CaAu2Si2 (space group I4/mmm) by PBEsol -> V/N 19 Å^3/atom [experiment: volume = 18.70 Å³/atom (diffraction)]
Mn3Fe3Co (space group R3m) by MEAM (force field) (remark: not the ground state) -> V/N 12 Å^3/atom